According to DFT (PBEsol), BaSrHgAs2 in P3m1 has a volume per atom of 30.0 Å³/atom.
At the MS2 level, zinc-blende HfC in F-43m (at 8 GPa) shows a volume per atom of 15.1 Å³/atom.
At the SevenNet-0+D3(BJ) (machine-learned potential) level, tetragonal SiO2 in I41/amd shows a volume per atom of 8.6 Å³/atom. In the lab, SiO2 (P3121) shows a volume of 12.56 Å³/atom (diffraction).
According to DFT (PBEsol), CaPbTi2O6 in P4/mmm (at 2 GPa) has an a of 3.866 Å, a unit-cell parameter c of 7.742 Å, a theoretical density of 6.298 g cm⁻³, an average distance from each atom to its closest neighbor of 2.081 Å, a distance from titanium to the closest atom in its first coordination shell of 1.897 Å and a longest Ti bond length in the first coordination shell of 1.974 Å.
At the PBE+D3(BJ) level, tetragonal ordered In0.5Al0.5Sb in P-4m2 (under uniaxial strain of +1% in the [100] direction) (remark: without LO-TO splitting) shows a highest Γ-point phonon frequency of 310 1/cm.
According to MACE-MPA-0 (machine-learned potential), monoclinic KInP2S7 in C2 (under biaxial strain of +3% in the (010) plane, other dimensions fixed) has an energy difference ΔE with respect to the unstrained lattice of 6.326 meV/atom and a mean biaxial stress (tension positive) of 1.194 GPa.
According to PW91, tetragonal Hf2Nb2VN5 in I4/mmm has a net spin moment of 0.12 Bohr magnetons per atom.
According to hybrid DFT (HSE06), tausonite (SrTiO3) has a calculated band gap Eg of 3.13 eV. Experiment gives SrTiO3 (Pm-3m) a band gap of 3.2 eV (powder, photoelectrochemical photocurrent spectrum).
At the RPBE level, cubic LiPd7 in Fm-3m shows a volume per atom of 15.4 Å³/atom.
At the optB88-vdW level, rhombohedral Pt2Cu3 in R-3m (+2% (11-20) biaxial strain) shows a calculated band gap Eg of 0.00 eV.
According to HSE06@PBE, monoclinic ordered Sn0.5Ge0.5O2 in P21/c (under biaxial strain of +1% in the (001) plane, other dimensions fixed) has a calculated lowest direct band-gap energy E_dir of 2.619 eV.
According to rVV10, monoclinic ordered Sn0.625Ge0.375O in Cm has a volume per atom of 17.4 Å³/atom.
According to DFT (PBEsol), hexagonal ordered W0.75Mo0.25Te2 in P-6m2 has an electron effective mass m* of 0.46 m_0.
At the DFT (PBEsol) level, trigonal GaBPAs in P3m1 (remark: without LO-TO splitting) shows a highest Γ-point phonon frequency of 639 1/cm.
At the DFT (r2SCAN) level, tetragonal LiVO2 in I41/amd shows a net spin moment of 0.00 Bohr magnetons per atom.
At the DFT (PBE) level, monoclinic TaWMo2N2 in P21/m (remark: doubtful: it includes the strain energy of another functional's geometry) shows a formation energy from the elements of -0.44 eV atom⁻¹.
At the HSE03 level, a nanosheet of MgO shows an ionisation energy of 5.82 eV.
According to DFT (PBE), Mg6SnZnSe8 in C2/m has a formation energy from the elements of -1.00 eV atom⁻¹.
According to PBE0@PBE, trigonal PbSiN2 in P3m1 has a calculated band gap Eg of 2.00 eV.
According to DFT (LDA), monoclinic PbGeSe3 in Cm has a theoretical density of 6.511 g cm⁻³, an average distance from each atom to its closest neighbor of 2.549 Å, an a of 17.46 Å, a unit-cell edge length b of 3.762 Å, a unit-cell parameter c of 8.692 Å and an interaxial angle β in the conventional cell of 112.6 degrees.
At the PBE+D3(BJ) level, orthorhombic ordered Mo0.25W0.75S2 in Imm2 (-1% (010) biaxial strain) (remark: doubtful) shows an electron effective mass m* of 0.51 m_0.
According to DFT (r2SCAN), cubic Li2NiIn in F-43m (remark: without LO-TO splitting) has a highest Γ-point phonon frequency of 408 1/cm.
At the LAK level, A-type Lu2O3 (-0.75% (0001) biaxial strain) shows a calculated lowest direct band-gap energy E_dir of 4.487 eV. Measurements on unstrained Lu2O3 (cubic, Ia-3) find a band gap of 5.8 eV.
According to DFT (LDA), tetragonal RbGaCuN2 in P-4m2 (under uniaxial strain of +1% in the [001] direction) has a volume per atom of 16.5 Å³/atom.
At the DFT (PBE) level, cubic CaMgRb2F6 in Fm-3m (under uniaxial strain of -1% in the [001] direction) shows a theoretical density of 3.644 g cm⁻³, an average distance from each atom to its closest neighbor of 2.255 Å, a distance from fluorine to the closest atom in its first coordination shell of 2.016 Å, a longest F bond length in the first coordination shell of 2.275 Å and a mean strain normal to the load axis of 0.230 %.
At the DFT (r2SCAN) level, orthorhombic RbTaO3 in Amm2 (remark: doubtful) shows a direction-averaged hole mass mh (harmonic mean) of 1.490 m_0.
At the DFT (PBEsol) level, monoclinic CsRbGeBr3I3 in C2 (keeping the CsRbSnBr3I3 lattice) shows an average distance from each atom to its closest neighbor of 2.849 Å and a mean distance d_avg of the 6 nearest atoms from the Ge site of 2.631 Å.
According to DFT (PBEsol), tetragonal Fe2CoNi in P4/mmm has an a of 3.563 Å, a unit-cell parameter c of 3.405 Å, a theoretical density of 8.808 g cm⁻³, an average distance from each atom to its closest neighbor of 2.464 Å, a distance from iron to the closest atom in its first coordination shell of 2.464 Å and a longest Fe bond length in the first coordination shell of 2.519 Å.
At the PET-OMat-S (machine-learned potential) level, MoN in P63/mmc shows an energy per atom referenced to the WC-type structure of -79.87 meV/atom.
At the DFT (PBEsol) level, orthorhombic Ca2Hf2GeCl5 in Immm shows a formation energy from the elements of -1.56 eV atom⁻¹.
According to PBE+D3(BJ), orthorhombic SiS2 in Ibam has a formation energy from the elements of -0.74 eV atom⁻¹. Measurements on it find a formation enthalpy of -250.6 kJ/mol (298 K).
At the PET-OMAD-S (machine-learned potential) level, monoclinic GaAl2Sb3 in Cc shows a formation energy from the elements of -0.12 eV atom⁻¹.